First-principles data

[DFT-HSE06] NiAuBi3 (space group P21/m): atomic volume = 24.7 Å3/atom
[MACE-MPA-0 (machine-learned potential)] Ir3CoLa2 (space group R-3m): shear sound speed (polycrystalline) = 1.655 km s⁻¹, Debye temperature derived from elastic moduli = 209.8 K
[EAM (force field)] AlAgCoTi (110) (space group P4mm), 8.0 Å slab: specific surface energy = 1.29 J/m²
[DFT-HSE06] cubic CdRbF3, Ag dopant on a Cd site (AgCd), on 1 of 7 sublattice sites: computed widest band gap in the vicinity of the Fermi level = 2.648 eV, computed gap between the highest occupied and lowest unoccupied levels = 1.888 eV, total spin moment ms of the cell = 1 μ_B, highest spin moment of any atom = 0.671 μ_B
[DFT-PBEsol] GaAgTe2 (space group R3m), Sb dopant on a Te site (SbTe) (next to 1 Ag and 3 Ga), on 1 of 14 sublattice sites: substitution energy E_sub = 0.07 eV
[SevenNet-l3i5 (machine-learned potential)] SrAu2AgZn2 (space group P-3m1): C44 = 8.19 GPa, isotropic Poisson ratio (VRH) = 0.415, polycrystalline longitudinal elastic wave velocity vl = 2.775 km s⁻¹, shear sound speed (polycrystalline) = 1.058 km s⁻¹, Debye temperature derived from elastic moduli = 128.8 K
[PBEsol+SOC] NbTi2, slab model of the (001) surface, t ≈ 13 Å, outermost Ti atoms replaced with Zr: DOS within ~0.2 eV of EF = 1.546 states/eV per atom
[r2SCAN+D3(BJ)] Ta4VN5 (space group P-6m2), neutral O interstitial, 40-atom cell, from the pure elements: ΔEf = 4.88 eV
[PET-OMat-S (machine-learned potential)] AuCuNi6Hf8 (space group Cm): incompressibility = 145 GPa
[DFT-HSE06] ZnPd3O6 (space group Cmmm), neutral Pd-site vacancy (VPd) (4-fold site), 40-atom cell, chemical potentials of the pure elements (remark: doubtful: it includes the strain energy of another functional's geometry): ΔEf = 4.70 eV
[BLYP+D3] In2Se5 (100) (space group I4/m), 10.9 Å slab: ionization energy = 5.46 eV
[DFT-HSE06] SnHgCs2Te4 (100) (space group I-42m), 4.5 Å slab: computed min. direct gap = 2.252 eV
[TM] IrCaNaH6 (space group F-43m): computed widest band gap in the vicinity of the Fermi level = 3.503 eV, computed gap between the highest occupied and lowest unoccupied levels = 3.503 eV
[DFT-PBEsol] PbScBa2O6 (space group Fm-3m): DOS within ~0.4 eV of EF = 0.719 states/eV per atom
[r2SCAN+rVV10] HfBe2 (11-20) (space group P6/mmm), 5.7 Å slab (remark: doubtful: it includes the strain energy of another functional's geometry): specific surface energy = 2.86 J/m²
[HISS] Al2Cu2Ca (100) (space group I4/mmm), 6.2 Å slab (remark: doubtful): DOS within ~0.2 eV of EF = 0.397 states/eV per atom
[DFT-r2SCAN] Ni2CoTa (100) (space group I-4m2), 3.6 Å slab: computed energy gap = 0.00 eV
[DFT-PBEsol] Co4LaB (space group P6/mmm), Ba dopant on a La site (BaLa) (20-fold site), on 1 of 6 sublattice sites: DOS within ~0.4 eV of EF = 1.141 states/eV per atom, spin polarization near the Fermi level = -55.55 %, total spin moment ms of the cell = 20.51 μ_B, highest spin moment of any atom = 1.648 μ_B
[DFT-HSE06] CaZnPH (space group P63mc), (11-20) surface, 7.9 Å film: computed energy gap = 2.27 eV
[SCAN] Hf3MgN4 (space group Pm-3m), neutral N-site vacancy (VN) (next to 6 Hf), 32-atom cell, chemical potentials of the pure elements (remark: doubtful: it includes the strain energy of another functional's geometry): ΔEf = 4.12 eV
[DFT-HSE06] NbHf3N4 (space group R-3m): computed energy gap = 0.00 eV
[DFT-r2SCAN] corundum-type In2O3 (space group R-3c): atomic volume = 12.8 Å3/atom [lab value: volume 12.61 Å³/atom (diffraction)]
[DFT-HSE06] Hf2GeSb (space group R3m), neutral Ge-site vacancy (VGe), 28-atom cell, chemical potentials of the pure elements (remark: doubtful: it includes the strain energy of another functional's geometry): ΔEf = 2.96 eV
[rVV10] ordered PtSe1.6Te0.4 (space group P-3m1), neutral antisite Se on the Pt sublattice (SePt) (site 1 of 3), supercell of 45 atoms: DOS within ~0.4 eV of EF = 0.329 states/eV per atom